compound & symmetry & system & functional & remark & result & observed \\
\hline
MnFeF4 & Cmmm & - & GGA-PBEsol & - & calculated band gap 0.00 eV & - \\
β-NaS & P63/mmc & +1% uniaxial strain along [0001] & PBE+D3(BJ) & - & average volume per atom 21.4 Å³ per atom & unstrained NaS (R-3m): volume 26.23 Å³/atom (diffraction) \\
ordered Sn0.25Si0.75 & C2 & - & GGA-PBE & - & average DOS within approximately ±0.2 eV of the Fermi level 0.192 states/eV per atom & - \\
Sr2Cl2BrI & R3m & +1.2% isotropic strain within the (0001) plane & GGA-PBE & - & conduction-band effective mass 0.35 m_e & - \\
GaAlBN3 & Cm & at p = 8 GPa & r²SCAN+D3(BJ) & - & average volume per atom 8.9 Å³ per atom & - \\
Ga2Al2Sb3P & P3m1 & +3% isotropic strain within the (0001) plane & TPSS & doubtful: it includes the strain energy of another functional's geometry & strain energy per atom 9.217 meV per atom & - \\
K4CdP2 & R-3m & +0.8% strain applied along the [11-20] axis & r²SCAN & - & average volume per atom 36.2 Å³ per atom & - \\
ordered Mg0.5Zn0.5O & P3m1 & ordering with P3m1 symmetry, 12% of pairs unlike & GGA-PBE & - & average volume per atom 12.3 Å³ per atom & - \\
Rb4FeSbCl12 & P4/mmm & - & MACE-MPA-0 (machine-learned potential) & - & average volume per atom 30.9 Å³ per atom & - \\
AgIn2 & I4/mcm & - & GGA-PBE & - & mass per unit volume 7.465 g cm⁻³; mean nearest-neighbour distance 2.796 Å; unit cell dimension a 7.431 Å; length of lattice vector c 5.438 Å; minimum distance from Ag to any other atom 2.719 Å & a = 6.883, c = 5.615 Å (CuAl2 type) \\
1T-hafnium diselenide & P-3m1 & - & optB88-vdW & - & elastic constant C33 44.98 GPa; elastic constant C44 12.11 GPa & - \\
Cs2SnBrI5 & I4mm & - & LDA & - & enthalpy of formation -1.32 eV atom⁻¹ & - \\